Simulation summary

| Compound | Symmetry | Case | lab value | Theory | Result |
|---|---|---|---|---|---|
| GaMnNa3O3F2 | P3m1 | - | - | r²SCAN+U | total magnetic moment per atom 0.00 μB/atom |
| TiMnK2S4 | C2 | - | - | PBE | calculated minimum direct band gap 1.04 eV |
| Pb2CaF6 | P-62m | - | - | HSE06 | total magnetic moment per atom 0.00 μB/atom |
| Cu2UP2 | P-3m1 | - | - | r2SCAN | E_form -0.73 eV atom⁻¹ |
| AlCsF4 | I4_1/a | - | - | r2SCAN | theoretical density 3.29 g/cm³; cohesive energy (E_coh) 4.88 eV atom⁻¹ |
| TaLaBa2O6 | R-3 | - | - | HSE06 | calculated Eg 5.17 eV |
| Pb3CdZr5 | P6_3/mcm | - | - | r2SCAN | E_form -0.35 eV atom⁻¹ |
| B2AsP | P-4m2 | - | - | r2SCAN | total magnetic moment per atom 0.00 μB/atom |
| NaHS | P2_1/m | gap: HSE06, wavelength: 589, thickness: 500 | - | an independent-particle absorption spectrum (r²SCAN+rVV10, shifted to HSE06's gap) | νd 25.1 |
| InNi2Mg2 | P4/mbm | - | - | r2SCAN | bulk modulus 83 GPa |
| cubic CdF2 | - | - | formation enthalpy = -700 kJ/mol (298 K, thermochemical tables) | HSE06 | E_form -2.32 eV atom⁻¹ |
| RuReVGe | F-43m | - | - | r2SCAN | modulus of rigidity 119 GPa; Young's modulus E 313 GPa |
| BiMn2O2(PO4) | Cmcm | - | - | r²SCAN+U | maximum magnetic moment on an individual atom 4.13 μ_B; saturation magnetisation μ_0M_s 0.00 T; magnetic energy difference ΔE = E_other − EFM (lowest-energy other order) -15.8 meV per magnetic atom |
| Os3Cr2Li3O12 | R3 | - | - | r2SCAN | maximum magnetic moment on an individual atom 2.27 μ_B; saturation magnetisation μ_0M_s 0.18 T |
| rock-salt ZrS | Fm-3m | - | - | r²SCAN+rVV10 | total magnetic moment per atom 0.00 μB/atom |
| Mn4CaO8 | Cm | - | - | r²SCAN+U | theoretical density 4.48 g/cm³; decomposition energy (negative if stable) 7 meV atom⁻¹ |